First-principles data

## rock salt KCl (Fm-3m), at 8 GPa
DFT (PBEsol) results
remark: doubtful
mean electron mass: 0.56 electron masses
lab value: KCl (Fm-3m) at ambient pressure: electron mass = 0.92 m_e (polaron, cyclotron resonance)

## cubic AuCuIn (F-43m), on the lattice of AuAgIn
r2SCAN meta-GGA results
density of states within about 0.2 eV of the Fermi level: 0.419 states/eV per atom
mean Fermi velocity: 10.37 10⁵ m/s

## rhombohedral CdCN2 (R-3m), at 20 GPa
PET-MAD-S 1.6 (machine-learned potential) results
volume: 11.2 Å³ per atom
lab value: CdCN2 (R-3m) at ambient pressure: volume = 13.10 Å³/atom (diffraction)

## GaAlN2 (P4/mmm)
DFT (PBEsol) results
lattice constant a: 2.926 Å
lattice constant c: 4.142 Å
density: 5.840 g/cm³
mean distance to the nearest neighbour: 2.069 Å
shortest distance from Ga to its first shell of neighbours: 2.069 Å
longest distance from Ga to its first shell of neighbours: 2.071 Å

## AlBN2 (R3m), +0.8% biaxial strain in the (0001) plane
optB88-vdW results
volume: 8.4 Å³ per atom

## rhombohedral BiScAl2N4 (R-3m), on the lattice of YScAl2N4
DFT (PBEsol) results
mean distance to the nearest neighbour: 2.134 Å
mean distance from the Bi site to its 6 nearest neighbours: 2.459 Å

## CaAl2Si2-type BaCd2As2 (P-3m1)
PET-OMAD-S (machine-learned potential) results
remark: without LO-TO splitting
top optical phonon: 161 cm⁻¹

## tetragonal CaZnSbF (P4/nmm)
DFT (PBEsol) results
energy of formation: -1.72 eV per atom

## tetragonal NbMo3 (P4/mmm)
r2SCAN meta-GGA results
resistivity at 300 K: 4.6 μΩ cm

## trigonal Pt2Al3 (P-3m1)
DFT (PBEsol) results
bulk modulus: 167 GPa

## NaCl-type SrTe
DFT (PBEsol) results
shear modulus (Hill average): 21.91 GPa
Young's modulus (Hill average): 54.57 GPa
elastic constant C11: 86.50 GPa
elastic constant C12: 10.36 GPa
elastic constant C44: 14.87 GPa

## orthorhombic Sc2GaN3 (Immm)
DFT (PBEsol) results
lattice constant a: 3.107 Å
lattice constant b: 4.459 Å
lattice constant c: 9.209 Å
density: 5.249 g/cm³
mean distance to the nearest neighbour: 2.167 Å

## orthorhombic Si2P2O (Cmc2_1)
PBE+D3 results
remark: doubtful: it includes the strain energy of another functional's geometry
energy of formation: -0.80 eV per atom

## fcc Ir
BLYP results
density of states within about 0.4 eV of the Fermi level: 1.115 states/eV per atom

## chalcopyrite ZnSnSb2
DFT (PBEsol) results
bulk modulus: 47 GPa
lab value: bulk modulus = 52.6 GPa (polycrystal, from pulse-echo speeds of sound extrapolated to zero porosity)

## tetragonal WTiC (I-4m2), on the lattice of WMoC
DFT (PBEsol) results
calculated band gap: 0.00 eV